hexagonal nickel monoantimonide, +3% [0001] uniaxial strain, lateral dimensions fixed; LDA; D(E) averaged from about 0.2 eV below to about 0.2 eV above E_F 0.468 states/eV per atom; mean magnitude of the group velocity on the Fermi surface 6.555 10⁵ m/s; strain energy 9.126 meV/atom; longitudinal stress in uniaxial tension (+) or compression (−) 5.929 GPa
hexagonal SnAuLa [P6_3mc], fixed LaAuGe cell; RPBE (remark: doubtful); D(E) averaged from about 0.2 eV below to about 0.2 eV above E_F 0.311 states/eV per atom
tetragonal Pd2CaP2 [I4/mmm]; LAK; D(E) averaged from about 0.2 eV below to about 0.2 eV above E_F 0.351 states/eV per atom
cubic AlAu2Ti [Fm-3m], fixed ScAu2Al cell; LDA; D(E) averaged from about 0.2 eV below to about 0.2 eV above E_F 0.608 states/eV per atom
CoTe [P63/mmc]; r²SCAN (remark: doubtful); D(E) averaged from about 0.2 eV below to about 0.2 eV above E_F 0.716 states/eV per atom; mean magnitude of the group velocity on the Fermi surface 3.269 10⁵ m/s; direction-averaged Drude plasma frequency 4.576 eV; intraband plasma energy for polarisation parallel to the c axis 5.090 eV
body-centered cubic columbium, -0.75% biaxial strain parallel to (001); GGA-PBE; D(E) averaged from about 0.2 eV below to about 0.2 eV above E_F 1.488 states/eV per atom; mean magnitude of the group velocity on the Fermi surface 5.697 10⁵ m/s; direction-averaged Drude plasma frequency 9.427 eV; ω_p (basal plane) 9.464 eV; intraband plasma energy for polarisation parallel to the c axis 9.352 eV; direction-averaged resistivity scaling figure of merit (ρ_0λ) 3.826 10⁻¹⁶ Ω m²; vs experimental value: unstrained Nb (Im-3m): plasma energy 7.21 eV (from infrared Drude fit, optical), plasma energy 7.91 eV (from infrared Drude fit, optical), product of resistivity and mean free path 3.7 10⁻¹⁶ Ω m² (the empirical constant of Goodman and Kuhn)
tetragonal AlTiN [I-4m2]; LDA; D(E) averaged from about 0.2 eV below to about 0.2 eV above E_F 0.676 states/eV per atom
cubic gold [Fm-3m], P = 3 GPa; GGA-PBE; D(E) averaged from about 0.2 eV below to about 0.2 eV above E_F 0.291 states/eV per atom; mean magnitude of the group velocity on the Fermi surface 13.19 10⁵ m/s
face-centered cubic palladium, +0.75% biaxial strain parallel to (001); r²SCAN; D(E) averaged from about 0.2 eV below to about 0.2 eV above E_F 2.058 states/eV per atom; mean magnitude of the group velocity on the Fermi surface 2.917 10⁵ m/s; direction-averaged Drude plasma frequency 7.270 eV; ω_p (basal plane) 7.273 eV; intraband plasma energy for polarisation parallel to the c axis 7.264 eV; direction-averaged resistivity scaling figure of merit (ρ_0λ) 4.457 10⁻¹⁶ Ω m²; vs experimental value: unstrained Pd (Fm-3m): plasma energy 6.5 eV (crystalline, Drude fit), plasma energy 5.67 eV (from infrared Drude fit, optical)
L21 InRh2Hf; LDA; D(E) averaged from about 0.2 eV below to about 0.2 eV above E_F 0.831 states/eV per atom; mean magnitude of the group velocity on the Fermi surface 3.403 10⁵ m/s
cubic AgCdSb [F-43m], fixed MgAgSb cell; revTPSS; D(E) averaged from about 0.2 eV below to about 0.2 eV above E_F 0.293 states/eV per atom; mean magnitude of the group velocity on the Fermi surface 9.216 10⁵ m/s
cubic MoTi [Pm-3m], fixed TiRu cell; revPBE; D(E) averaged from about 0.2 eV below to about 0.2 eV above E_F 1.473 states/eV per atom; mean magnitude of the group velocity on the Fermi surface 4.675 10⁵ m/s; direction-averaged Drude plasma frequency 9.325 eV; direction-averaged resistivity scaling figure of merit (ρ_0λ) 3.495 10⁻¹⁶ Ω m²